Computed values

MACE-MPA-0 (machine-learned potential) run on wolframite-type MgMoO4 [P2/c] finished: average volume per atom = 11 Å³ per atom; vs expt.: MgMoO4 (C2/m): volume 13.23 Å³/atom (293 K, diffraction)
PBEsol run on Pb2CdSn2S5 [R-3m] finished: average volume per atom = 24 Å³ per atom